Computed values

| formula | space group | system | theory | remark | result | experiment |
|---|---|---|---|---|---|---|
| rhombohedral Ba2Rh2Zn | #166 | - | r2SCAN+rVV10 | - | average volume per atom 32.4 Å3/atom | - |
| rhombohedral In3Al2P3As2 | #160 | - | GFN1-xTB (tight binding) | without LO-TO splitting | highest optical phonon frequency at Γ 398 cm^-1 | - |
| monoclinic K2Li2SnSe4 | #12 | - | WC | - | average electron effective mass 0.15 m₀ | - |
| orthorhombic HfTa2WC4 | #25 | - | PET-OMAD-S (machine-learned potential) | - | bulk modulus K 296 GPa | - |
| monoclinic Sc4PAsBi2 | #10 | - | HSEsol+SOC | - | theoretical Eg 0.00 eV | - |
| tetragonal ordered Ta0.75Nb0.25Rh | #139 | - | DFT (LDA) | - | lowest q = 0 optical phonon frequency ν_opt (minus sign if imaginary) 76.11 cm^-1 | - |
| cubic TiIr7 | #225 | (001) biaxial strain, ε = +1% | HISS+SOC | - | theoretical Eg 0.00 eV | - |
| orthorhombic CBrN | #59 | at 6 GPa | HSE06+BSE | - | Eb^exc of the direct-exciton ground state 1.333 eV; E_opt (first bright exciton) 4.870 eV; refractive index at λ = 589 nm from the Bethe–Salpeter equation 2.029 | - |
| delafossite AgAlO2 | #166 | at 3 GPa | DFT (r2SCAN) | - | lattice parameter a 2.861 Å; c-axis lattice parameter 18.31 Å; mass per unit volume 6.404 g/cm³; mean NN distance 1.955 Å; d_min(Ag–first shell) 2.098 Å; maximum distance from Ag to its first-shell neighbors 2.098 Å | AgAlO2 (3-layer polytype, R-3m) at ambient pressure: a = 2.89, c = 18.27 Å (powder) |
| tetragonal Na2Bi2O2SSe | #99 | uniaxial [001] strain of +0.75% | DD-RSH-CAM | - | theoretical minimum direct band gap 2.374 eV | - |
| orthorhombic HfNb3Sn2 | #38 | - | DFT (r2SCAN) | - | average volume per atom 19.7 Å3/atom | - |
| tetragonal BeAg2SnS4 | #121 | - | DFT (PBEsol) | - | G_Hill 22.44 GPa; E_Hill 60.84 GPa; single-crystal elastic constant C11 82.68 GPa; single-crystal elastic constant C12 60.61 GPa; single-crystal elastic constant C13 61.10 GPa | - |
| monoclinic YCuSnSeS2 | #9 | - | BEEF-vdW | - | mh* (harmonic average over directions) 0.916 m₀; mixing enthalpy with respect to Ama2 YCuSnS3 and Ama2 YCuSnSe3 -0.441 meV/atom | - |
| hexagonal Ti2Al | #189 | - | DFT (r2SCAN) | without LO-TO splitting | highest optical phonon frequency at Γ 382 cm^-1 | - |
| hexagonal Zr3RhSi3Ge2 | #189 | keeping the Zr3RhGa3Ge2 lattice | r2SCAN+SOC | - | DOS within ~0.2 eV of EF 0.604 states/eV per atom | - |
| FeZnSn2O6 | R3 | - | AM05 | - | net magnetization 0.41 μB per atom | - |
| tetragonal TaWSi2As2 | #99 | - | DFT (PBEsol) | - | heat of formation -0.38 eV/atom | - |
| CsI3 | R-3m | - | r2SCAN0 | - | average volume per atom 48.1 Å3/atom | CsI3 (Pnma): volume = 47.45 Å³/atom (diffraction) |
| trigonal Fe2Zn2Ge | #164 | - | DFT (r2SCAN) | - | lowest q = 0 optical phonon frequency ν_opt (minus sign if imaginary) 42.36 cm^-1 | - |
| orthorhombic Ag2InSn3 | #42 | - | TPSS | - | DOS within ~0.4 eV of EF 0.405 states/eV per atom | - |
| In6P4SbAs | Cm | +3% biaxial strain in the (010) plane, other dimensions held | SevenNet-0 (machine-learned potential) | without LO-TO splitting | highest optical phonon frequency at Γ 279 cm^-1 | - |
| tetragonal Zr2SiGeO8 | #82 | - | DFT (PBEsol) | - | theoretical Eg 4.08 eV | - |
| cubic Ti6PdSn | #200 | - | DFT (PBEsol) | - | Poisson's ratio (Voigt–Reuss–Hill average) 0.312; vL (polycrystal) 5.718 km/s; vt (polycrystal) 2.990 km/s; ΘD (elastic) 392.1 K | - |
| monoclinic Ta2WO8 | #8 | +2.25% (001) biaxial strain, out-of-plane dimension fixed | SevenNet-0 (machine-learned potential) | - | lowest q = 0 optical phonon frequency ν_opt (minus sign if imaginary) -201.2 cm^-1 | - |